Computed values

K₂Na₂OI₂ (space group I4/mmm)
functional: r2SCAN
lattice parameter a: 5.268 angstrom
c-axis lattice parameter: 15.59 angstrom
density ρ: 3.026 g/cc
average nearest-neighbour interatomic distance: 2.597 angstrom
average I nearest-neighbor distance: 3.125 angstrom

ordered Ta₀.₇₅Nb₀.₂₅C (space group P4/mmm)
functional: PBE
lattice parameter a: 3.164 angstrom
c-axis lattice parameter: 8.963 angstrom
density ρ: 12.65 g/cc
average nearest-neighbour interatomic distance: 2.232 angstrom
shortest nearest-neighbor distance: 2.225 angstrom

seifertite (SiO₂) (space group Pbcn)
functional: PBE
lattice parameter a: 4.114 angstrom
length of lattice vector b: 5.082 angstrom
c-axis lattice parameter: 4.528 angstrom
lab value: a = 4.099, b = 5.018, c = 4.547 Å (powder, on the paper's own axes)

LaIn₃ (space group Pm-3m), Sb-for-In substitution, 4.17% Sb
functional: PBE
lattice parameter a: 4.798 angstrom
average of the 12 shortest interatomic distances from the doping site: 3.411 angstrom
lattice volume change on a per-atom basis: 0.158 %

BaTaS3 (space group P63/mmc)
functional: PBE
lattice parameter a: 6.936 angstrom
c-axis lattice parameter: 5.733 angstrom
density ρ: 5.764 g/cc
average nearest-neighbour interatomic distance: 2.690 angstrom
shortest nearest-neighbor distance: 2.495 angstrom
lab value: a = 6.826, c = 5.776 Å (2H-BaNiO3 type), density = 5.8 g/cm³ (hexagonal, BaVS3 type)

1T-TiSe₂, P-for-Se substitution, 5.56% P
functional: PBE+D3(BJ)
lattice parameter a: 3.474 angstrom
c-axis lattice parameter: 5.812 angstrom
average of the 3 shortest interatomic distances from the doping site: 2.420 angstrom
lattice volume change on a per-atom basis: -1.208 %

NaAgSc₂Te₄ (space group P4/mmm)
functional: r2SCAN
lattice parameter a: 6.006 angstrom
c-axis lattice parameter: 5.913 angstrom
density ρ: 5.693 g/cc
average nearest-neighbour interatomic distance: 2.956 angstrom
Te–neighbour distance averaged over the 6 closest atoms: 2.987 angstrom

PtAs₂ (space group Pa-3), Pb-for-As substitution, 1 in 16
functional: r2SCAN
lattice parameter a: 6.060 angstrom
average of the 4 shortest interatomic distances from the doping site: 2.644 angstrom
lattice volume change on a per-atom basis: 2.603 %

ScTaC₂ (space group R-3m)
functional: PBEsol
lattice parameter a: 3.173 angstrom
c-axis lattice parameter: 15.77 angstrom

GeHfO₄ (space group F-43m)
functional: PBEsol
lattice parameter a: 8.463 angstrom

ordered W₀.₅Mo₀.₅S₂ (space group P-3m1)
functional: PBE+D3(BJ)
lattice parameter a: 3.151 angstrom
c-axis lattice parameter: 24.20 angstrom

InB2N3 (space group P63/mcm)
functional: rev-vdW-DF2
lattice parameter a: 4.896 angstrom
c-axis lattice parameter: 7.044 angstrom
density ρ: 4.053 g/cc
average nearest-neighbour interatomic distance: 1.567 angstrom
B–neighbour distance averaged over the 3 closest atoms: 1.473 angstrom

Ba₂TiNbO₆ (space group P4/mmm), Cl-for-O substitution (next to 1 Nb and 1 Ti), 16.7% Cl
functional: PBE
lattice parameter a: 4.094 angstrom
c-axis lattice parameter: 9.851 angstrom
average of the 2 shortest interatomic distances from the doping site: 2.922 angstrom
lattice volume change on a per-atom basis: 21.16 %

LuTaO4 (space group Pc)
functional: PBE
lattice parameter a: 5.165 angstrom
length of lattice vector b: 5.079 angstrom
c-axis lattice parameter: 5.581 angstrom
density ρ: 9.559 g/cc
average nearest-neighbour interatomic distance: 1.958 angstrom
β (conventional cell): 94.69 °
lab value: LuTaO4 (phase not stated): density = 9.75 g/cm³

InOBr (space group Pmmn), S substituting for Br, 25% S
functional: r2SCAN+D3(BJ)
lattice parameter a: 3.637 angstrom
length of lattice vector b: 4.052 angstrom
c-axis lattice parameter: 8.576 angstrom
average of the 2 shortest interatomic distances from the doping site: 2.577 angstrom
lattice volume change on a per-atom basis: -1.518 %

rhombohedral Sb₂Se₃
functional: r2SCAN+D3(BJ)
lattice parameter a: 4.024 angstrom
c-axis lattice parameter: 28.89 angstrom
density ρ: 5.909 g/cc
average nearest-neighbour interatomic distance: 2.829 angstrom
average spacing between adjacent layers: 9.630 angstrom
lab value: Sb2Se3 (R-3m): a = 4.02 Å (film, 15 nm, RHEED); Sb2Se3 (orthorhombic, Pnma): density = 5.81 g/cm³ (298 K)